Simulation summary

r2SCAN+rVV10 run on trigonal CrHfTiO₇ [No. 147] finished: theoretical direct gap E_g^dir = 3.01 eV
B3LYP run on β-TaON [P21/c] finished: theoretical direct gap E_g^dir = 3.79 eV, theoretical E_g^SOC = 3.55 eV, density = 10.71 g/cm³, E_hull (compound itself excluded from the hull) = 31 meV/atom [experimental value: smallest direct gap = 2.67 eV (powder, optical), band gap = 2.5 eV (approximate value)]
DFT-HSE06 run on orthorhombic As₂Se₃ [No. 60] finished: theoretical E_gap = 2.26 eV [experimental value: As2Se3 (P21/c): band gap = 1.99 eV (an indirect gap, at 10 K, by electroabsorption, on a single crystal)]
r2SCAN+rVV10 run on hexagonal NbFe₂ [No. 194] finished: E_form = -0.03 eV atom⁻¹ [experimental value: NbFe2 (C14 Laves (MgZn2 type), P63/mmc): formation enthalpy = -40.8 kJ/mol (drop solution calorimetry)]
DFT-r2SCAN run on orthorhombic CuFe₅N₄ [No. 25] finished: E_form = -0.07 eV atom⁻¹
r2SCAN+U+rVV10 run on orthorhombic TiAsO₃ [No. 42] finished: density = 4.55 g/cm³, E_hull (compound itself excluded from the hull) = 149 meV/atom
DFT-r2SCAN run on monoclinic VCuSi [No. 14] (remark: the magnetic order is undecided) finished: largest local moment = 0.29 Bohr magnetons, magnetisation μ_0M = 0.04 T, abs((N_↑ − N_↓)/(N_↑ + N_↓)) at E_F = 8 %, energy change from FM to the most stable non-FM ordering = 0.0 meV per magnetic atom
DFT-r2SCAN run on Cr7PdGa4 [P4/mmm] finished: magnetic moment = 0.00 μB per atom
AFQMC on the volume (with the RPA's size correction) run on tetragonal Sr₃Sc₂O₅Se [No. 123] finished: bulk modulus K calculated with AFQMC = 88 GPa, V_0 (AFQMC) = 16.46 Å3/atom, ΔV/V (AFQMC − DFT) = -0.8 %
DFT-r2SCAN run on monoclinic Nb₃Mo₂C [No. 12] finished: volume = 15.5 Å3/atom
r2SCAN+rVV10 run on RhOSe [Iba2] finished: density = 7.72 g/cm³, E_hull (compound itself excluded from the hull) = 165 meV/atom, cohesive energy = 4.39 eV atom⁻¹, total DOS at the Fermi energy = 0.49 per eV per atom
DFT-r2SCAN run on tetragonal Tb₃Cr₃Te₄ [No. 99] finished: E_form = -0.80 eV atom⁻¹
r2SCAN+rVV10 run on CeScCdH7 [Immm] finished: largest local moment = 0.85 Bohr magnetons, magnetisation μ_0M = 0.00 T, energy change from FM to the most stable non-FM ordering = -4 meV per magnetic atom
DFT-r2SCAN run on orthorhombic Ca₂Ru₃Ir₂B₄(010) surface [No. 69] finished: surface energy γ = 1.56 J/m2
DFT-r2SCAN run on orthorhombic LiGa₂VN₄ [No. 31] finished: theoretical direct gap E_g^dir = 2.56 eV
DFT-r2SCAN run on orthorhombic PbCu₂O₃ [No. 67] finished: E_form = -0.90 eV atom⁻¹
r2SCAN+rVV10 run on monoclinic TiSbTe₄ [No. 12] finished: E_form = -0.44 eV atom⁻¹
r2SCAN+rVV10 run on orthorhombic CrHfO₅ [No. 62] finished: volume = 17.5 Å3/atom
DFT-r2SCAN run on triclinic Sr₃NiZn₂Sb₄ [No. 2] finished: E_form = -0.74 eV atom⁻¹
r2SCAN+U+rVV10 run on AuCr2SbO4 [R3] finished: energy change from FM to the most stable non-FM ordering = -53 meV per magnetic atom
DFT-r2SCAN run on SrCaNd2Co4 [P3m1], (0001) surface, another cut finished: surface energy γ = 0.50 J/m2
DFT-r2SCAN run on Mn2BiSb [Pnma] finished: theoretical E_gap = 0.00 eV
r2SCAN+U run on monoclinic NiIn₂O₅ [No. 12] finished: density = 6.75 g/cm³, E_hull (compound itself excluded from the hull) = 69 meV/atom
r2SCAN+rVV10 run on monoclinic Co₂Au₂Se₅ [No. 6] finished: density = 8.94 g/cm³, E_hull (compound itself excluded from the hull) = 47 meV/atom, cohesive energy = 3.67 eV atom⁻¹, total DOS at the Fermi energy = 0.28 per eV per atom
DFT-r2SCAN run on monoclinic GeNbO [No. 12] finished: volume = 15.1 Å3/atom
DFT-r2SCAN run on cubic RhPtZn₂ [No. 225] finished: bulk modulus K = 200 GPa
r2SCAN+rVV10 run on monoclinic ZrO₂ [No. 11], non-spin-polarized finished: volume = 11.7 Å3/atom [experimental value: ZrO2 (P21/c): volume = 11.74 Å³/atom (diffraction)]
DFT-HSE06 run on orthorhombic Ag₂NiF₄ [No. 55] finished: theoretical direct gap E_g^dir = 2.96 eV, density = 6.00 g/cm³, E_hull (compound itself excluded from the hull) = -4 meV/atom
DFT-r2SCAN run on orthorhombic Y₇B [No. 63] (remark: the magnetic order is undecided) finished: magnetic moment = 0.53 μB per atom
r2SCAN+U+rVV10 run on monoclinic Bi₂CoSnO₆ [No. 14] finished: E_form = -1.52 eV atom⁻¹
DFT-r2SCAN run on monoclinic Fe₂S₃ [No. 9] finished: theoretical E_gap = 0.80 eV
PBEsol+DMFT at 600 K with a fixed double counting run on trigonal Co₂Ni [No. 164], double counting: fixed, kelvin: 600 finished: magnetic-ion share of the DMFT DOS at the gap edge where that share is smaller (0 if gapless or if a wide band sets the gap) = 0.00 %